Q: What does PET-MAD-S 1.6 (machine-learned potential) give for PbCdSe2 (P-4m2)?
A: The elastic constant C11 is 46.70 GPa, the elastic constant C12 is 30.15 GPa, the elastic constant C13 is 37.99 GPa, the elastic constant C33 is 48.87 GPa and the elastic constant C44 is -35.48 GPa.

Q: What does PET-MAD-S 1.6 (machine-learned potential) give for InPdAu (F-43m)?
A: The elastic constant C11 is 97.65 GPa, the elastic constant C12 is 110.5 GPa and the elastic constant C44 is -12.72 GPa.

Q: What does GGA-PBEsol give for Bi2YO4F (P4/mmm) (remark: doubtful: the cell is unstable against strain in DFT)?
A: The elastic constant C11 is 186.1 GPa, the elastic constant C12 is 96.17 GPa, the elastic constant C13 is 39.31 GPa, the elastic constant C33 is 154.0 GPa and the elastic constant C44 is -52.06 GPa.

Q: What does PET-OMat-S (machine-learned potential) give for Ag2CdS2 (P-3m1)?
A: The elastic constant C11 is 69.03 GPa, the elastic constant C12 is 73.50 GPa, the elastic constant C13 is 53.04 GPa, the elastic constant C33 is 88.49 GPa and the elastic constant C44 is 21.13 GPa.

Task: estimate the MACE-MPA-0 (machine-learned potential) result for Al6Ca (Pm-3m).
Answer: elastic constant C11 58.41 GPa, elastic constant C12 19.19 GPa and elastic constant C44 -14.31 GPa

Q: What does SevenNet-0 (machine-learned potential) give for AlCuRh (F-43m)?
A: The elastic constant C11 is 143.4 GPa, the elastic constant C12 is 150.5 GPa and the elastic constant C44 is -11.71 GPa.

When Sr (Fm-3m) is measured, the C11 is 14.7 GPa (single crystal, 298 K), the C12 is 9.9 GPa (single crystal, 298 K) and the C44 is 9.9 GPa (from measured phonon spectra).
Q: What does vdW-DF2 give for face-centered cubic Sr?
A: The elastic constant C11 is 18.04 GPa, the elastic constant C12 is 19.48 GPa and the elastic constant C44 is 15.78 GPa.

Task: estimate the GGA-PBEsol result for PtCu2Ti (Fm-3m) (remark: doubtful: the cell is unstable against strain in DFT).
Answer: elastic constant C11 162.9 GPa, elastic constant C12 213.1 GPa and elastic constant C44 119.0 GPa

Task: estimate the PET-OMAD-S (machine-learned potential) result for rutile HfO2.
Answer: elastic constant C11 192.8 GPa, elastic constant C12 255.2 GPa, elastic constant C13 147.6 GPa, elastic constant C33 462.7 GPa, elastic constant C44 99.92 GPa and highest zone-centre vibration of the computed cell 772.6 cm⁻¹

Task: estimate the r²SCAN result for MoTiNb (I4mm) (remark: doubtful: the cell is unstable against strain in DFT).
Answer: elastic constant C11 264.3 GPa, elastic constant C12 111.8 GPa, elastic constant C13 119.1 GPa, elastic constant C33 245.3 GPa and elastic constant C44 -68.51 GPa

Task: estimate the GGA-PBEsol result for Ta3TiC2 (P3m1) (remark: doubtful: the cell is unstable against strain in DFT).
Answer: elastic constant C11 442.6 GPa, elastic constant C12 162.7 GPa, elastic constant C13 110.2 GPa, elastic constant C33 461.5 GPa and elastic constant C44 -612.9 GPa

Q: What does PET-OMat-S (machine-learned potential) give for LaSi2 (I4/mmm) (remark: doubtful: the cell is unstable against strain in DFT)?
A: The elastic constant C11 is 78.30 GPa, the elastic constant C12 is 40.05 GPa, the elastic constant C13 is 3.15 GPa, the elastic constant C33 is 219.2 GPa and the elastic constant C44 is -27.56 GPa.